Calculated properties

Formula; Space group; Case; expt.; Theory; Volume [A^3/atom]
monoclinic HfNbN2 (hafnium niobium nitride); C2; -; -; SevenNet-0 (machine-learned potential); 11.4
MnP-type PtGe; -; under biaxial strain of -0.8% in the (001) plane; unstrained PtGe (Pnma): volume = 16.14 Å³/atom (diffraction); MACE-MPA-0 (machine-learned potential); 16.7
monoclinic NiP2; C2/c; -; volume = 14.50 Å³/atom (diffraction); MACE-MPA-0+D3(BJ) (machine-learned potential); 14.1
monoclinic CsSrGa4H4 (cesium strontium gallium hydride); P2/m; -; -; PET-OMat-S (machine-learned potential); 19.2
monoclinic Ga3AlN4 (gallium aluminum nitride); Pm; under 10 GPa; -; PBEsol; 10.6
orthorhombic GaAl2BN4; Pmm2; -; -; PBE; 9.6
tetragonal PbGeTi2O6; P4/mmm; -; -; MACE-MPA-0 (machine-learned potential); 12.2
rhombohedral PtSTe; R3m; -; -; optB88-vdW; 22.5
FeB-type MnB; -; -; volume = 8.58 Å³/atom (diffraction); PBEsol; 8.1
tetragonal HfTlAlBi2 intermetallic; P-4m2; under biaxial strain of -0.8% in the (100) plane; -; PET-OMAD-S (machine-learned potential); 30.7
wurtzite MgTe; P63mc; -; volume = 32.42 Å³/atom (diffraction); MS2; 33.7
Ni6BSi2; P-62m; +1% biaxial strain in the (0001) plane; unstrained Ni6BSi2 (P-62m): volume = 10.38 Å³/atom (diffraction); PBE; 10.4
AlB7N6P2; Cm; -; -; PET-MAD-S 1.6+D3(BJ) (machine-learned potential); 10.9
hexagonal ZrCuPb intermetallic; P63/mmc; under biaxial strain of -1.2% in the (0001) plane; -; PET-OMAD-S (machine-learned potential); 18.8
hexagonal SiSn; P63/mmc; -; -; GFN1-xTB (tight binding); 27.2
tetragonal Ba4ScSbTa2O12; P4/mmm; [110] axis strained uniaxially by +2%; -; SevenNet-0 (machine-learned potential); 15.2
GaSb-I; -; under 2 GPa; -; PBEsol; 27.5
trigonal Sr2In2AlPb intermetallic; P3m1; [1-100] axis strained uniaxially by +1.2%; -; LDA; 28.0
tetragonal HfTa2Nb2N5 (hafnium tantalum niobium nitride); I4mm; under biaxial strain of +1.6% in the (001) plane; -; PBEsol; 11.0
hexagonal ScNi5 intermetallic; P6/mmm; under biaxial strain of +1.2% in the (10-10) plane; unstrained ScNi5 (P6/mmm): volume = 12.34 Å³/atom (diffraction); PBE; 13.1
NbNi12In3; P4/mmm; -; -; PBE; 12.8
monoclinic Ga2Al2GeO8; C2/m; [001] axis strained uniaxially by +1%; -; PBEsol; 10.3
tetragonal Pb2In intermetallic; I4/mmm; -; -; PET-MAD-S 1.6 (machine-learned potential); 29.8
trigonal MgSnN2 (magnesium tin nitride); P3m1; -; -; PBEsol; 14.0
rhombohedral GaP (gallium phosphide); R-3m; under biaxial strain of +1.2% in the (0001) plane; unstrained GaP (F-43m): volume = 20.24 Å³/atom (diffraction); PBEsol; 20.6
monoclinic HfGe2Si3N8; C2; -; -; r²SCAN; 10.9
cubic CrFe12Si3 (chromium iron silicide); Pm-3m; -; -; PBE; 11.1
Zr2PtNiSi4; Pm; -1% biaxial strain in the (001) plane; -; PET-OMat-S (machine-learned potential); 15.1
wurtzite ZnS; P63mc; -1% biaxial strain in the (0001) plane; unstrained ZnS (P63mc): volume = 19.81 Å³/atom (diffraction); SCAN; 19.1
orthorhombic TiNbSi4 (titanium niobium silicide); Pmma; -; -; r²SCAN; 14.5
orthorhombic Sr4ZrHf3O12 (strontium zirconium hafnium oxide); Pmmm; under 2 GPa; -; PET-OMAD-S (machine-learned potential); 13.7
cubic In4As3P; P-43m; -; -; revTPSS; 27.9